According to LDA, FeCoPt [P6$_{3}$/mmc] has a cell volume per atom of 12.1 Å³ per atom. Measurements on SiO2 (P3221) at ambient pressure find a volume of 12.57 Å³/atom (diffraction). According to HSE06, silicon(IV) oxide [I$\bar{4}$2d] (under an applied pressure of 6 GPa) has a cell volume per atom of 12.6 Å³ per atom. At the PET-OMat-S (machine-learned potential) level, Sn$_{2}$Cd$_{3}$S$_{3}$Se$_{2}$ [R3m] shows a cell volume per atom of 30.8 Å³ per atom. Experimentally, HgSe (F-43m) has a volume of 28.07 Å³/atom (diffraction). According to PET-OMat-S+D3(BJ) (machine-learned potential), cinnabar-type HgSe [P3221] has a cell volume per atom of 25.9 Å³ per atom. According to MACE-MPA-0 (machine-learned potential), Zr$_{8}$Ni [I4/mmm] has a cell volume per atom of 21.6 Å³ per atom. According to BEEF-vdW, FeAuBi$_{4}$ [P2/m] has a cell volume per atom of 27.9 Å³ per atom. In experiments on Pt7Cu (Fm-3m) at ambient pressure, the volume is 14.77 Å³/atom (diffraction). According to PET-OMAD-S (machine-learned potential), Pt$_{7}$Cu [Fm$\bar{3}$m] (under an applied pressure of 10 GPa) has a cell volume per atom of 14.1 Å³ per atom. As measured, unstrained MnSeO4 (Pnma) has a volume of 13.39 Å³/atom (diffraction). At the PBEsol level, manganese(II) selenate [Cmcm] ((001) in-plane biaxial strain of -2.25%) shows a cell volume per atom of 12.8 Å³ per atom. According to PBEsol, In$_{6}$PBi$_{2}$Sb$_{3}$ [Cm] (+1% axial strain in the [001] direction) has a cell volume per atom of 34.1 Å³ per atom. At the r2SCAN level, SrTe$_{3}$ [P$\bar{4}$2$_{1}$m] (under an applied pressure of 1 GPa) shows a cell volume per atom of 32.7 Å³ per atom. According to MACE-MPA-0 (machine-learned potential), PbSn$_{4}$HgSe$_{6}$ [P2/m] ((010) in-plane biaxial strain of +2%) has a cell volume per atom of 27.9 Å³ per atom. At the GFN1-xTB (tight binding) level, GaAlP$_{2}$ [P3m1] ((0001) in-plane biaxial strain of +1%) shows a cell volume per atom of 22.3 Å³ per atom. At the BLYP level, Al$_{13}$C$_{2}$ [R$\bar{3}$m] shows a cell volume per atom of 21.5 Å³ per atom. According to HSE06, TiNbN [P4/nmm] has a cell volume per atom of 12.6 Å³ per atom. At the PBEsol level, In$_{5}$GeS$_{4}$ [I4/m] shows a cell volume per atom of 21.8 Å³ per atom. At the r2SCAN level, CrMn$_{2}$Pt [Fm$\bar{3}$m] (remark: doubtful: the run may have ended in a false, metastable or unconverged electronic or spin state) shows a cell volume per atom of 15.3 Å³ per atom.